formula & symmetry & system & method & remark & highest phonon wavenumber at q = 0 (without LO–TO splitting) [cm^-1] & experimental value \\
\hline
trigonal Hf$_{3}$S$_{4}$Se$_{2}$ & P-3m1, trigonal & P-3m1 chemical order, 33% hetero-pairs & PET-MAD-S 1.6+D3(BJ) (machine-learned potential) & without LO-TO splitting & 318 & - \\
wurtzite MgS & P6$_{3}$mc, hexagonal & - & r²SCAN & without LO-TO splitting & 340 & MgS (Fm-3m): highest zone-centre phonon = 240 cm⁻¹ (infrared spectroscopy) \\
Zr3Si3N8 & Imm2 & - & PBE & without LO-TO splitting & 897 & - \\
SrHfSe$_{6}$ & - & atomically thin sheet & PET-MAD-S 1.6 (machine-learned potential) & without LO-TO splitting & 198 & - \\
tetragonal LaNi$_{2}$Ge$_{2}$ & I4/mmm, tetragonal & under uniaxial strain of +1% in the [001] direction & PET-OMat-S (machine-learned potential) & without LO-TO splitting & 233 & - \\
NbMoN2 & P3m1 & - & PET-OMat-S (machine-learned potential) & without LO-TO splitting & 620 & - \\
orthorhombic MgZn$_{2}$Se$_{3}$ & Pmm2, orthorhombic & - & SevenNet-0 (machine-learned potential) & without LO-TO splitting & 272 & - \\
tetragonal Bi$_{2}$OTeCl$_{2}$ & P-4m2, tetragonal & - & PBEsol & without LO-TO splitting & 205 & - \\
AlTaCSi & R3m & - & PET-OMAD-S (machine-learned potential) & without LO-TO splitting & 629 & - \\
Al3InP4 & P-43m & +1% biaxial strain in the (001) plane & GFN1-xTB (tight binding) & without LO-TO splitting & 355 & - \\
monoclinic TiPt$_{3}$Si$_{3}$Ge & Pm, monoclinic & - & MACE-MPA-0 (machine-learned potential) & without LO-TO splitting & 344 & - \\
tetragonal BaHI & P4/nmm, tetragonal & shear strain of +2.25% between the [100] and [001] directions & LDA & without LO-TO splitting & 819 & - \\